With PET-MAD-S 1.6+D3(BJ) (machine-learned potential), we obtain for Rb2KF3 (No. 15) a bulk elastic modulus of 34 GPa.
Calculations on ordered Na0.25Li0.75NbO3 (No. 5) with PBEsol yield a bulk elastic modulus of 68 GPa.
Calculations on ordered Cd0.75Hg0.25Te (No. 215) with Stillinger-Weber (force field) yield a bulk elastic modulus of 43 GPa.
With PBE+D3(BJ), we obtain for Hf2ZrS5Se (Cm) a bulk elastic modulus of 39 GPa.
With PET-OMAD-S+D3(BJ) (machine-learned potential), we obtain for ordered ZnSn0.5Si0.25Ge0.25N2 (No. 1) a bulk elastic modulus of 169 GPa.
With PBE+D3(BJ), we obtain for PbSnI4 (No. 10) a bulk elastic modulus of 14 GPa.
Calculations on osbornite (TiN) with LDA yield a bulk elastic modulus of 321 GPa. As measured, TiN (Fm-3m) has a bulk modulus of 325 GPa (cubic).
Calculations on ordered CoNiAl0.5In1.5 (No. 107) with PET-OMat-S (machine-learned potential) yield a bulk elastic modulus of 127 GPa.
With rigid-ion Morse (force field), we obtain for ordered Sn0.5Si0.5O2 (No. 65) a bulk elastic modulus of 259 GPa.
Calculations on ordered Sc0.5In0.25Ga0.25N (No. 139) with PBEsol yield a bulk elastic modulus of 194 GPa.
Calculations on CuAgAl2S2Se2 (No. 1) with PET-OMAD-S+D3(BJ) (machine-learned potential) yield a bulk elastic modulus of 75 GPa.
With PBEsol, we obtain for Hf2ZrSnSi4O16 (P-4m2) a bulk elastic modulus of 222 GPa.
Calculations on InGa3Al2Sb6 (No. 156) with PET-OMat-S (machine-learned potential) yield a bulk elastic modulus of 42 GPa.
With PBEsol, we obtain for WO3 (Cmcm) a bulk elastic modulus of 166 GPa. As measured, WO3 (P21/c) has a bulk modulus of 27 GPa.
Calculations on Mo2WSn6 (No. 21) with PET-OMAD-S (machine-learned potential) yield a bulk elastic modulus of 138 GPa.
With PBE, we obtain for zinc-blende CdTe (F-43m) a bulk elastic modulus of 36 GPa. When CdTe (F-43m) is measured, the bulk modulus is 43.7 GPa.